[HSE06+D3] S (space group C2/c), +1.5% biaxial strain parallel to (100): volume = 28.3 Å³/atom; vs experimental value: unstrained S (Fddd): volume 25.78 Å³/atom (diffraction)
[r2SCAN+rVV10] MoSn₂S₄Se₂ (space group C2/m): formation energy = -0.49 eV/atom
[PET-OMat-S (machine-learned potential)] IrRhNiAg (space group Cmm2): lowest optical phonon at the zone centre (negative if imaginary) = -93.49 cm⁻¹
[DFT-HSE06] NbMoSi₂C₄ (space group P3m1): density of states within about 0.4 eV of the Fermi level = 0.299 states/eV per atom
[DFT (LDA)] TaMn₄Mo₅ (space group P4/mmm): density of states within about 0.2 eV of the Fermi level = 1.331 states/eV per atom, spin polarisation near the Fermi level = 45.84 %, largest spin moment on one atom = 1.262 μB
[SOGGA11] tetragonal CaTiO₃ (space group I4/mcm), -0.75% axial strain in the [110] direction (remark: doubtful): hole mass (harmonic mean over directions) = 1.961 m_e
[DFT-PBEsol] Si₈Ge₃C₃Sn₂ (space group Pm), 3 GPa: volume = 17.2 Å³/atom
[DFT-r2SCAN] LaFBr₂ (space group R3m) (remark: doubtful: it includes the strain energy of another functional's geometry): formation energy = -3.15 eV/atom
[DFT-r2SCAN] MnAlSn (space group P4/nmm), spins parallel (remark: doubtful): volume = 18.4 Å³/atom
[rSCAN] Ge₄SiC (space group P3m1), 5 GPa: density of states within about 0.2 eV of the Fermi level = 0.119 states/eV per atom
[rev-vdW-DF2] Hf₄SnS₃Se₇ (space group P3m1), -1.6% axial strain in the [1-100] direction (remark: doubtful: the gap is so narrow that the bands may be crossed or inverted): computed smallest direct gap = 0.983 eV
[PET-OMat-S (machine-learned potential)] La₂PtNi (space group Pmc2₁): volume = 24.3 Å³/atom